{"compound": "hexagonal C2 In1 Pd1 Ti4", "space_group": "P6̄m2, #187", "method": "MS-B86bl", "volume [Å³ per atom]": 14.1}
{"compound": "ilmenite-type NiTiO₃", "system": "uniaxially strained by +4.5% along [11̄00]", "method": "r2SCAN+rVV10", "remark": "not the ground state", "volume [Å³ per atom]": 10.1, "lab value": "unstrained NiTiO3 (R-3): volume 10.08 Å³/atom (diffraction)"}
{"compound": "hexagonal C2 V1 W1", "space_group": "P6̄, #174", "method": "DFT (PBEsol)", "volume [Å³ per atom]": 10.4}
{"compound": "orthorhombic O4 Si1 Sr2", "space_group": "Fddd, #70", "method": "r2SCAN+D4", "volume [Å³ per atom]": 15.0}
{"compound": "orthorhombic Hg3 S2 Se2 Zn1", "space_group": "Cmm2, #35", "method": "r2SCAN meta-GGA", "volume [Å³ per atom]": 25.9}
{"compound": "hexagonal Ag1 Cs3 Te1", "space_group": "P6₃/m, #176", "method": "WC", "volume [Å³ per atom]": 44.5}
{"compound": "tetragonal Ag1 La1 O1 Se1", "space_group": "P4/nmm, #129", "system": "uniaxially strained by -1% along [001]", "method": "vdW-DF2", "volume [Å³ per atom]": 22.1}
{"compound": "monoclinic Pt2 S2 Se4 Sn1", "space_group": "C2, #5", "method": "HSE06+D3(BJ)", "volume [Å³ per atom]": 21.2}